Simulation summary

Compound	Space group	System	Functional	Remark	Result	lab value
Cs2PbF6	Fm-3m	-	PBE	-	average volume per atom 23.7 Å^3/atom	-
WCoGe (tungsten cobalt germanide)	P-62m	spins ferromagnetic	LDA (VWN)	-	calculated band gap 0.00 eV	-
GaAlO$_{3}$ (gallium aluminum oxide)	Cm	at 3 GPa	PBE0@PBE	-	calculated band gap 5.94 eV	GaAlO3 (alloy, R-3c): band gap = 6.45 eV (film, XPS energy-loss onset)
Ti-Mo-Al compound TiMoAl$_{6}$	P4/mmm	-2.4% biaxial strain in the (001) plane	PET-OMAD-S (machine-learned potential)	-	average volume per atom 14.5 Å^3/atom	-
thenardite (sodium sulfate)	-	+1.5% biaxial strain in the (001) plane	PBEsol	-	calculated smallest valence-to-conduction band gap at the same k-point 5.015 eV	-
iron(III) tantalate	F222	-0.8% uniaxial strain along [100]	PBEsol	-	average volume per atom 12.2 Å^3/atom	-
W$_{2}$Mo$_{2}$Se$_{7}$Te	P3m1	-	PBE+D3(BJ)	-	CBM effective mass 0.55 m_e	-
Ba$_{4}$CoNbO$_{8}$ (barium cobalt niobium oxide)	Cmmm	-	PBE+U	-	formation energy from the elements -2.87 eV atom⁻¹	-
α-molybdenum disilicide	-	-	PBE	without LO-TO splitting	top zone-centre optical mode 422 1/cm	highest zone-centre phonon = 440 cm⁻¹ (Raman scattering)
Hf$_{2}$Zr$_{2}$TiSe$_{10}$ (hafnium zirconium titanium selenide)	R-3m	-	PBEsol	-	average volume per atom 20.7 Å^3/atom	-
cupric oxide	Cmc2$_{1}$	-	PBEsol	-	average volume per atom 11.1 Å^3/atom	CuO (C2/c): volume = 10.11 Å³/atom (diffraction)
Ni-Cu-In compound NiCuIn	P3m1	-	RPBE	-	density of states N(E) averaged over approximately E$_{F}$ ± 0.2 eV 0.510 states/eV per atom; average v$_{F}$ 5.741 10⁵ m/s	-
Hf$_{3}$ZrO$_{8}$ (hafnium zirconium oxide)	P4/mmm	-	MACE-MPA-0 (machine-learned potential)	-	formation energy from the elements -3.61 eV atom⁻¹	-
strontium oxide	P6$_{3}$/mmc	started as wurtzite	HSE06@PBE	-	calculated smallest valence-to-conduction band gap at the same k-point 4.234 eV	SrO (phase not stated): smallest direct gap = 5.79 eV (2 K, at X)
Ga$_{4}$AlAs$_{5}$ (gallium aluminum arsenide)	Imm2	-1.5% uniaxial strain along [100]	revPBE+D3(BJ)	-	calculated band gap 0.73 eV	Al0.2Ga0.8As (alloy, F-43m): band gap = 1.7 eV (film, host layers of quantum well solar cell)
GeSnO$_{3}$	Amm2	at 7.5 GPa	PET-OMat-S (machine-learned potential)	-	lowest zone-centre optic mode frequency (negative when imaginary) -214.8 1/cm	-
GeSi2N4	Imma	-2.4% biaxial strain in the (001) plane	PBE	-	average volume per atom 8.7 Å^3/atom	-
PtCoOSe	R3m	-	PBE	doubtful	density of states N(E) averaged over approximately E$_{F}$ ± 0.2 eV 0.450 states/eV per atom	-
Ga$_{4}$Al$_{2}$P$_{3}$Sb$_{3}$	P-4m2	+2.4% uniaxial strain along [110]	PBE	-	strain-induced change in total energy 3.057 meV/atom; uniaxial tensile stress (negative in compression) 1.713 GPa	-
InGaO3	R-3	+0.8% uniaxial strain along [0001]	PBEsol	-	strain averaged over the two transverse directions -0.191 %	-
hcp Re	P63/mmc	+1% biaxial strain in the (11-20) plane	PET-OMat-S (machine-learned potential)	-	lowest zone-centre optic mode frequency (negative when imaginary) 95.69 1/cm	-
Zn$_{7}$S$_{6}$Se	R3m	-	SevenNet-l3i5 (machine-learned potential)	-	formation energy from the elements -0.80 eV atom⁻¹	-
CaSc$_{2}$NbO$_{6}$ (calcium scandium niobium oxide)	R32	-	SevenNet-l3i5 (machine-learned potential)	without LO-TO splitting	top zone-centre optical mode 655 1/cm	-
C14 ScFe2	P63/mmc	-1% biaxial strain in the (10-10) plane	PBEsol	-	density of states N(E) averaged over approximately E$_{F}$ ± 0.4 eV 0.961 states/eV per atom; spin polarisation in the vicinity of the Fermi level 2.41 %; highest spin magnetic moment among all atomic sites 1.434 μB; strain-induced change in total energy 2.479 meV/atom; mean in-plane stress σ$_{∥}$ (positive = tensile) -2.657 GPa	-